Simulation summary

Compound	Symmetry	System	Theory	Result	experiment
IrCuSi2	C2/m	-	r2SCAN meta-GGA	mean atomic volume 14.1 Å³ per atom	-
cubic boron sulfide (B₂S₃)	I2₁3	-	r2SCAN meta-GGA	calculated band gap E_g 2.96 eV	B2S3 (phase not stated): band gap = 3.7 eV
tetragonal Ag2 Cu1 Te4 V1	P4̄2m	-	HSE06 hybrid DFT	calculated band gap E_g 1.09 eV	-
cubic Ta3 V1	Pm3̄n	-	r2SCAN meta-GGA	largest atom-resolved magnetic moment 1.46 Bohr magnetons; μ_0M_s 0.00 T; magnitude of the spin polarization at the Fermi level 0.00 %; energy of the lowest non-ferromagnetic order relative to the ferromagnetic state -69 meV per magnetic atom	-
K2Si2O5·3H2O	P1	no spin	r2SCAN+rVV10	mean atomic volume 11.3 Å³ per atom	-
fluorite calcium fluoride	-	-	r2SCAN meta-GGA	K_0 90 GPa	bulk modulus = 83 GPa (fluorite)
rhombohedral Al1 C2 Na1 O6(101̄4)	R3̄	-	r2SCAN meta-GGA	γ_surf 0.57 J/m2	-
tetragonal aluminum phosphate (AlPO₄)	P4̄n2	pH: 7	a Pourbaix diagram (r2SCAN+rVV10, with tabulated energies of ions and oxides)	ΔG_pbx (pH 7, 1.23 V) 0.12 eV per atom; proportion of atoms other than O and H forming aqueous or gaseous species at 1.23 V and pH 7 0.00 %; V(O-containing solid products)/V(parent) at pH 7, E = 1.23 V 1.0	-
monoclinic Al1 In1 O3	P2₁/c	-	r2SCAN+rVV10	mean atomic volume 10.5 Å³ per atom	-
orthorhombic Cr1 Fe1 La1 Mn1 N4	Pmm2	-	r2SCAN+rVV10	formation energy -0.82 eV per atom	-
hexagonal rubidium auride (RbAu)	P6₃/mmc	-	r2SCAN meta-GGA	total magnetic moment per atom 0.00 Bohr magnetons per atom	-
orthorhombic Fe4 Ga2 Ir1 Mn1	Pmm2	-	r2SCAN meta-GGA	shear modulus of elasticity 46 GPa; tensile modulus 126 GPa	-